KRb4H5 (R-3m) | SevenNet-0 (machine-learned potential) | lowest optical phonon at the zone centre (negative if imaginary) 31.32 cm⁻¹
GaPd2Sc (Fm-3m), Pb_Ga center, 6.25% Pb doping | r2SCAN meta-GGA | lattice constant a 6.356 Å | mean distance from the doped site to its 8 nearest neighbours 2.876 Å | change in volume per atom 0.893 %
AlVO4 (Fd-3m) | r2SCAN meta-GGA | formation energy -2.7 eV/atom
Nb2CSi (P63/mmc) | PET-OMAD-S (machine-learned potential) | bulk modulus 198 GPa
CuNiZr4 (P4/mcc), (101) facet, t_film = 4.0 Å | PET-OMat-S (machine-learned potential) | surface energy 1.6 J/m2
Ta3HfC2 (P-3m1), Ti_Hf center, on 1 of 6 sublattice sites | r2SCAN meta-GGA | density of states within about 0.4 eV of the Fermi level 0.478 states/eV per atom
GaFrS2 (C2/c) | PET-MAD-S 1.6 (machine-learned potential) (remark: without LO-TO splitting) | highest zone-center phonon 381 cm-1
Mg3Cd2ZnS6 (P3m1), Al substituting for Zn, 1 in 4 | HSE06 hybrid DFT (remark: doubtful) | net spin moment of the cell 0.000 μB | largest spin moment on one atom 0.000 μB
Zr2Si (I4/mcm), Ba_Zr center, on 1 of 16 sublattice sites | r2SCAN+rVV10 | density of states within about 0.4 eV of the Fermi level 0.627 states/eV per atom
Gd2S3-type Y2O3 (Pnma) | HSEsol | calculated band gap 4.2 eV [experiment: Y2O3 (Ia-3): band gap = 5.6 eV (approximate value)]
Ni3Pd (C2/m) | GGA-PBEsol | Poisson's ratio (Hill average) 0.316 | longitudinal speed of sound in a polycrystal 5.789 km/s | transverse speed of sound in a polycrystal 3.001 km/s | elastic Debye temperature 442.2 K
Ag (Im-3m) | SCAN | calculated band gap 0.0 eV [experiment: Ag (phase not stated): band gap = 0 eV (a metal, no gap)]
Ru6TaHf5 (Immm) | optB88-vdW | density of states within about 0.4 eV of the Fermi level 0.506 states/eV per atom
Cr3WZr2 (R-3m) | PET-OMat-S (machine-learned potential) | formation energy 0.0 eV/atom
VTi3C3 (Cmcm), (001) facet, t_film = 4.3 Å | HSE06 hybrid DFT | calculated band gap 0.0 eV
double perovskite NiMnLa2O6 (P21/c) | HSE06 hybrid DFT | lattice constant a 5.484 Å | lattice constant b 5.466 Å | lattice constant c 9.459 Å | density 6.990 g/cm³ | mean distance to the nearest neighbour 2.011 Å | β of the conventional cell 125.2 ° [experiment: a = 5.464, b = 5.512 Å (powder X-ray diffraction, on the paper's own axes)]